DFT results

Formula  Space group  Method  Result  measured
TaCuSr₂O₆  C2/m, #12  r²SCAN  volumetric mass density 7.03 g cm⁻³; signed distance to the hull of all other phases (positive above) 26 meV per atom; cohesion energy 5.89 eV atom⁻¹  -
BiNi₂KTe  I4mm, #107  r2SCAN+rVV10  volume 23.8 Å3/atom  -
La₄SrGe₃  P-6c2, #188  r²SCAN  net magnetization 0.00 μB per atom  -
CoCs₂O₃  Cmcm, #63  r²SCAN  volumetric mass density 4.62 g cm⁻³; signed distance to the hull of all other phases (positive above) 19 meV per atom; cohesion energy 3.89 eV atom⁻¹  -
Mn₂Ag₃O₈  C2/m, #12  r²SCAN  maximum local moment m_max 0.56 Bohr magnetons; saturation magnetization 0.07 T; unsigned degree of spin polarisation at EF 100 %; E(lowest non-FM order) − E(FM) 24 meV per magnetic atom  -
Fe₂Sr₃O₅Cl₂  I4/mmm, #139  r2SCAN+rVV10  volumetric mass density 4.77 g cm⁻³; cohesion energy 5.32 eV atom⁻¹  -
Cs7GdO4S  R3  PBE  maximum local moment m_max 6.74 Bohr magnetons; saturation magnetization 0.17 T; E(lowest non-FM order) − E(FM) 0.0 meV per magnetic atom  -
Sr(OH)Cl  P63mc  r2SCAN+rVV10  volumetric mass density 3.19 g cm⁻³; signed distance to the hull of all other phases (positive above) -42 meV per atom; cohesion energy 4.51 eV atom⁻¹  -
MgTiO2  Cm  r2SCANh  calculated direct gap Eg^dir 1.23 eV; volumetric mass density 4.53 g cm⁻³  -
La₃Te₄  C2/m, #12  r²SCAN  E_f -1.84 eV atom⁻¹  -
cadmium phosphorus triselenide (Cd₂P₂Se₆)  R-3, #148  r2SCAN+rVV10  energy of exfoliation 16.2 meV/Å^2; monolayer ionization potential 5.89 eV; total magnetic moment per area of an isolated single layer 0 μB per nm²; calculated difference between the minimum direct gap and the fundamental band gap of the freestanding monolayer 0.35 eV; calculated band gap increase from bulk to freestanding monolayer 0.22 eV  -
Bi2NbO5Cl  Cm  HSE06+D3  net magnetization 0.00 μB per atom  -
Cu₂GdI₅  C2/c, #15  r²SCAN  maximum local moment m_max 7.00 Bohr magnetons; saturation magnetization 0.29 T; E(lowest non-FM order) − E(FM) 0.0 meV per magnetic atom  -
Ir₂RhMn  P4/mmm, #123  PBE  volumetric mass density 16.36 g cm⁻³; signed distance to the hull of all other phases (positive above) 8 meV per atom; cohesion energy 6.24 eV atom⁻¹; DOS at the Fermi level 0.88 per eV per atom  -
Mo₃ScLiO₈  P3m1, #156  r²SCAN  volume 10.8 Å3/atom  -
GaF3  R-3c  r2SCAN+U  volume 11.5 Å3/atom  volume = 11.77 Å³/atom (293 K, diffraction)